DFT results

IrAsTe [Pca2_1, orthorhombic], (010) face, slab thickness = 18.5 Å / r2SCAN+D3(BJ) / CBM depth below vacuum: 4.39 eV
Nb2W2SeTe7 [P3m1, trigonal], bismuth incorporated on the tellurium sublattice (Bi_{Te}) (site 6 of 7), 1/21 substitution / rMS-RPBEl / mean density of states in a window of roughly ±0.4 eV centred on E_F: 0.511 states/eV per atom
barium strontium titanium oxide (Ba2SrTi3O9) [Cmm2, orthorhombic], neutral oxygen vacancy defect (Vac_{O}) (site 4 of 4), periodic cell with 30 atoms / PBEsol (remark: doubtful: the moment doesn't fit the electron count, so bands are partly filled on this k-mesh) / net magnetic moment of the simulation cell (spin only): 1.247 μ_B / maximum site-projected spin moment: 0.110 μ_B
intermetallic Ta5W4Zn [P4/mmm, tetragonal], (101) face, slab thickness = 12.7 Å / PBEsol / surface formation energy: 3.49 J/m2
lanthanum zinc chromium oxide (La2ZnCrO6) [R-3, rhombohedral] / vdW-DF-cx+U / maximum site-projected spin moment: 2.184 μ_B
Cs2PoI6 [Fm-3m, cubic], (111) face, slab thickness = 20.3 Å / TM / ionization potential: 5.76 eV
two-layer pseudowollastonite (calcium metasilicate) / r2SCAN / ΔH_f: -3.26 eV atom⁻¹; vs measured: formation enthalpy -377.4 kcal/mol (α (pseudowollastonite), 298 K)
Lu3Pd4 [R-3], Cu substituting for Pd (site 2 of 3), 1 in 16 / r2SCAN+D3(BJ)-ATM+SOC (remark: doubtful: it includes the strain energy of another functional's geometry) / substitution energy: 1.41 eV
strontium copper indium germanide (Sr2Cu3InGe4) [P-4m2, tetragonal] / r2SCAN / a: 4.279 angstrom / lattice parameter c: 10.78 angstrom
intermetallic Ag5Al3 [I4mm, tetragonal], lithium incorporated on the silver sublattice (Li_{Ag}) (site 2 of 4), dopant: Li, 20% / r2SCAN / mean density of states in a window of roughly ±0.4 eV centred on E_F: 0.237 states/eV per atom
NiNb2S4TeSe [P-1, triclinic] / r2SCAN+D3(BJ) / NiNb2S4Se2–NiNb2S4Te2 mixing energy (C2/m endmembers as reference): 0.116 meV/atom
Pd3NiGa4 [R3], Au substituting for Ni, 1 in 4 / PBEsol / substitution energy: 0.06 eV
NaCuBrI [P3m1], (11-20) surface, 4.3 Å film / HISS (remark: doubtful: it includes the strain energy of another functional's geometry) / surface formation energy: 0.10 J/m2
Zr2O [P-3m1], N substituting for O, 1 in 9 / HSE06 / substitution energy: 1.41 eV
AgBC4N4 [P-43m] / PBEsol / a: 5.689 angstrom; vs measured: a = 5.732 Å (single crystal, single-crystal X-ray diffraction)
B27-titanium monoboride, (110) face, slab thickness = 5.4 Å / r2SCAN / mean nearest-neighbor separation: 1.983 angstrom / slab thickness d between the centres of the outermost atoms: 4.823 angstrom / minimum distance between any two atoms: 1.711 angstrom
Al5P2AsSb2 [Imm2, orthorhombic], (100) face, slab thickness = 8.2 Å / r2SCAN / calculated energy gap: 1.43 eV
intermetallic RhAuIn4 [P4/mmm, tetragonal], (101) face, slab thickness = 3.7 Å / PBEsol / surface formation energy: 0.78 J/m2
Sr6Te3S2Se [C2, monoclinic] / PBEsol / hole effective mass (harmonic mean over directions): 0.416 m_0 / Sr6S5Se–Sr6Te5Se mixing energy (C2/m endmembers as reference): 35.09 meV/atom
intermetallic Fe5RhPt2 [I4/mmm, tetragonal], palladium incorporated on the rhodium sublattice (Pd_{Rh}), 1/4 substitution / BEEF-vdW (remark: doubtful: it includes the strain energy of another functional's geometry) / substitution energy: 0.00 eV
strontium palladium silicide (SrPd4Si) [Pmma, orthorhombic], neutral strontium vacancy defect (Vac_{Sr}), periodic cell with 24 atoms / GAM / mean density of states in a window of roughly ±0.4 eV centred on E_F: 0.383 states/eV per atom
intermetallic MgMnRhPt, film with its surfaces parallel to the (110) planes, thickness t ≈ 9 Å / r2SCAN / mean density of states in a window of roughly ±0.2 eV centred on E_F: 0.491 states/eV per atom / spin polarization ratio near the Fermi energy: 3.00 % / maximum site-projected spin moment: 4.224 μ_B
strontium copper silicide (SrCu2Si2) [I4/mmm, tetragonal], (100) face, slab thickness = 6.2 Å / r2SCAN / calculated energy gap: 0.00 eV
intermetallic Mg3Sc3Pd2Au [P-62m, hexagonal], (10-10) face, slab thickness = 12.4 Å / r2SCAN+SOC (remark: doubtful: it includes the strain energy of another functional's geometry) / surface formation energy: 1.26 J/m2
intermetallic Mn5Co3 [Cmmm, orthorhombic], neutral manganese antisite on the cobalt site (Mn_{Co}) (next to 2 Co and 10 Mn), periodic cell with 32 atoms / PBEsol (remark: doubtful) / mean density of states in a window of roughly ±0.4 eV centred on E_F: 1.242 states/eV per atom / spin polarization ratio near the Fermi energy: 20.50 % / net magnetic moment of the simulation cell (spin only): 6.433 μ_B / maximum site-projected spin moment: 1.575 μ_B
magnesium zinc gallium oxide (MgZnGa4O8) [R3m, rhombohedral], cadmium incorporated on the gallium sublattice (Cd_{Ga}) (4-fold site), 1/16 substitution / HSE06 / calculated maximum gap around the Fermi energy: 4.013 eV / calculated HOMO-LUMO energy gap ΔE_HL: 0.000 eV / net magnetic moment of the simulation cell (spin only): 1 μ_B / maximum site-projected spin moment: 0.079 μ_B; vs measured: undoped Zn0.5Mg0.5Ga2O4 (alloy, spinel, Fd-3m): optical gap 4.75 eV (single crystal, pseudo-direct, optical absorption)
MgCuSnS4 [Imma], Sb substituting for Mg, 1 in 4 / HSE06 / mean density of states in a window of roughly ±0.4 eV centred on E_F: 0.336 states/eV per atom
SrZrP2O8 [P-1, triclinic], hydrogen incorporated on the oxygen sublattice (H_{O}) (site 7 of 8), 1/32 substitution / LC-ωPBE / calculated HOMO-LUMO energy gap ΔE_HL: 7.581 eV / net magnetic moment of the simulation cell (spin only): 1 μ_B / maximum site-projected spin moment: 0.447 μ_B
KPbP [P63mc] / HSE06 / volume per atom: 31.5 A^3/atom
SbTeBr [P3m1], sheet, 5 layers / N12 (remark: doubtful) / work function: 6.13 eV
yttrium lutetium silicide (YLuSi2) [Pm, monoclinic] / HSE06 / transverse acoustic velocity v_T in polycrystalline form: 3.401 km/s / θ_D from the mean sound velocity: 406.1 K
OsOCl2 [Immm, orthorhombic], nitrogen incorporated on the oxygen sublattice (N_{O}), 1/9 substitution / HSE06+D3(BJ) (remark: doubtful) / substitution energy: 1.60 eV